{"compound": "CuAl2-type Ta2Ni", "space_group": "I4/mcm", "system": "+2% biaxial strain in the (100) plane", "method": "DFT (LDA)", "density of states within about 0.2 eV of the Fermi energy [states/eV per atom]": 1.021}
{"compound": "Ba₃Lu₄O₉", "space_group": "R32", "system": "+1% biaxial strain parallel to (0001)", "method": "SevenNet-0 (machine-learned potential)", "strain energy [meV per atom]": 2.507, "mean in-plane stress σ_∥ (positive = tensile) [GPa]": 2.439}
{"compound": "CaPbSO₆", "space_group": "P312", "method": "DFT-PBEsol", "calculated smallest valence-to-conduction band gap at the same k-point [eV]": 1.718}
{"compound": "ZrS₂", "space_group": "P6₃mc", "system": "-4.5% biaxial strain parallel to (0001)", "method": "HSE06+D3", "calculated E_g [eV]": 1.28, "observed": "unstrained ZrS2 (1T, P-3m1): band gap 1.7 eV"}
{"compound": "Cd2HgS2Te", "space_group": "P3m1", "method": "DFT-PBEsol", "remark": "doubtful: two programs disagree under PBEsol", "lattice thermal conductivity (κ_xx + κ_yy + κ_zz)/3 at 300 K [W m-1 K-1]": 1.834, "in-plane (⊥ c) lattice thermal conductivity at 300 K [W m-1 K-1]": 2.099, "κ_ph ∥ c at 300 K [W m-1 K-1]": 1.306, "orientation-averaged phonon thermal conductivity at 300 K for isotopically pure material [W m-1 K-1]": 1.850}
{"compound": "HfRh₆Ga", "space_group": "P4/mmm", "method": "DFT-PBEsol", "density of states within about 0.2 eV of the Fermi energy [states/eV per atom]": 0.825, "polycrystalline shear modulus in the Voigt-Reuss-Hill approximation [GPa]": 100.7, "polycrystalline Young's modulus (Hill) [GPa]": 265.8, "elastic constant C11 [GPa]": 407.1, "elastic constant C12 [GPa]": 121.9, "elastic constant C13 [GPa]": 204.9}
{"compound": "InGa₂P₃", "space_group": "Cmc2₁", "system": "+2.4% (100) biaxial strain, out-of-plane dimension fixed", "method": "DFT-PBEsol", "remark": "doubtful", "ε_∞ (isotropic average)": 11.14, "static refractive index n(0) averaged over directions": 3.338}
{"compound": "WRuCoIr", "space_group": "Pmmm", "method": "r2SCAN+rVV10", "density of states within about 0.2 eV of the Fermi energy [states/eV per atom]": 0.437, "avg. Fermi velocity v_F [10⁵ m/s]": 5.229}
{"compound": "TiSnO₄", "space_group": "I4₁md", "method": "DFT (r2SCAN)", "formation energy per atom [eV atom⁻¹]": -2.55}
{"compound": "scheelite-type ScVO₄", "method": "DFT (r2SCAN)", "a-axis lattice constant [Å]": 4.851, "length of lattice vector c [Å]": 10.62, "ρ [g/cm³]": 4.250, "average distance from each atom to its closest neighbor [Å]": 1.804, "observed": "ScVO4 (I41/amd): density 3600 kg/m³"}
{"compound": "CoB", "space_group": "P63/mmc", "method": "DFT (r2SCAN)", "electrical resistivity at 300 K [μΩ cm]": 6.4, "observed": "CoB (Pnma): resistivity 76 μΩ cm (298 K)"}
{"compound": "Ca₂SiGeO₆", "space_group": "Pmc2₁", "method": "DFT (r2SCAN)", "transverse elastic wave velocity in the polycrystal [km s⁻¹]": 3.441, "Debye temperature from elastic constants [K]": 486.4}